Q: What does PET-OMat-S (machine-learned potential) give for Ag2Co5Cu in Cmmm?
A: The volume is 12.8 Å³ per atom.

Q: What does PBEsol give for TaNb3AsP3 in Cm (at 15 GPa)?
A: The volume is 14.9 Å³ per atom.

Q: What does PET-OMAD-S (machine-learned potential) give for HfTiGe in P4/nmm (+3% (110) biaxial strain)?
A: The volume is 18.0 Å³ per atom.

Q: What does r2SCAN+D3(BJ) give for CuAu-type copper indium disulfide (-0.8% (001) biaxial strain)?
A: The volume is 20.8 Å³ per atom.
Experimentally, unstrained CuInS2 (I-42d) has a volume of 21.04 Å³/atom (diffraction).